Simulation summary

Ir<sub>2</sub>CrTe<sub>4</sub> (C2/m); PBEsol; atomic volume: 22 Å³/atom
AlGaZnS<sub>4</sub> (I-4), under 1 GPa; PBEsol; atomic volume: 20 Å³/atom
UTi2O6 (C2/m); r2SCAN; atomic volume: 13 Å³/atom [measured: volume 12.45 Å³/atom (diffraction)]
Sr2Au3Ag4 (Fmmm), -0.75% uniaxial strain along [001]; HSE06; atomic volume: 22 Å³/atom
C14H4S12 (P-1); r2SCAN+D3(BJ)-ATM; atomic volume: 15 Å³/atom [measured: volume 15.67 Å³/atom (292 K, diffraction)]
TiCd<sub>2</sub>O<sub>4</sub> (P4<sub>3</sub>22); MACE-MPA-0 (machine-learned potential); atomic volume: 14 Å³/atom
In<sub>2</sub>Nb<sub>3</sub>Hf (P1), biaxial ε<sub>∥</sub> = -2%, (001) plane; HSE06; atomic volume: 19 Å³/atom
IrRh<sub>8</sub> (I4/mmm), under 4 GPa; SevenNet-l3i5 (machine-learned potential); atomic volume: 14 Å³/atom
Bi<sub>2</sub>CoZr<sub>2</sub>Hf<sub>4</sub> (Amm2); SCAN+rVV10; atomic volume: 21 Å³/atom
Hg<sub>5</sub>ZnBe<sub>2</sub>S<sub>8</sub> (C2); SG4; atomic volume: 21 Å³/atom
PbTi3O7 (P21/m), -1.5% uniaxial strain along [010]; PET-OMat-S (machine-learned potential); atomic volume: 13 Å³/atom
TaNbCr4Mo2 (P-4m2); r2SCAN; atomic volume: 14 Å³/atom
CuCo<sub>5</sub> (P2/m), biaxial ε<sub>∥</sub> = +1.5%, (010) plane; MEAM (force field); atomic volume: 11 Å³/atom
In<sub>2</sub>YRbBr<sub>6</sub> (R3), biaxial ε<sub>∥</sub> = +1.6%, (10-10) plane; PBEsol; atomic volume: 38 Å³/atom
Y2S3 (Fddd), +1% biaxial strain in the (001) plane; r2SCAN; atomic volume: 26 Å³/atom [measured: unstrained Y2S3 (P21/m): volume 23.57 Å³/atom (293 K, diffraction)]
AgAl3Bi2Se2 (P-4m2), at 3 GPa; LDA; atomic volume: 26 Å³/atom
NiBr<sub>2</sub> (Pa-3); HSE06 (remark: not the ground state; doubtful); atomic volume: 20 Å³/atom [measured: NiBr2 (R-3m): volume 24.21 Å³/atom (diffraction)]
Cu<sub>4</sub>Pt<sub>5</sub>Mo (P4/mmm), biaxial ε<sub>∥</sub> = -1%, (001) plane; EAM (force field); atomic volume: 13 Å³/atom
MoWNbSe<sub>6</sub> (P3m1); rVV10; atomic volume: 22 Å³/atom
PBr<sub>2</sub> (P-1); r2SCAN+D3(BJ); atomic volume: 31 Å³/atom
MnRh2Pb4 (P4/mmm); r2SCAN+rVV10 (remark: not the ground state); atomic volume: 21 Å³/atom
SnNi<sub>2</sub>La<sub>2</sub>SiC<sub>2</sub> (P4mm); WC; atomic volume: 17 Å³/atom
V<sub>4</sub>SnCGe<sub>4</sub> (I-4m2); r2SCAN; atomic volume: 20 Å³/atom
Cd<sub>4</sub>Te<sub>2</sub>SSe (Cm); r2SCAN; atomic volume: 31 Å³/atom